Computed values

Compound  Symmetry  System  Functional  Result  lab value
argutite (GeO2)  -  -  LDA  static dielectric constant ε0 12.9  static permittivity 14.5 (single crystal, in the basal plane, infrared reflectance)
InAlGa2O6  #8  +2.4% uniaxial deformation along [100]  PBEsol  strain energy Es 1.045 meV/atom; uniaxial stress (+ tensile, − compressive) 1.191 GPa  -
MgS  #186  -  LDA  calculated smallest direct gap 3.397 eV  -
Pb2HfSnO6  #25  -  PBE  hole effective mass (harmonic mean over directions) 0.691 m₀  -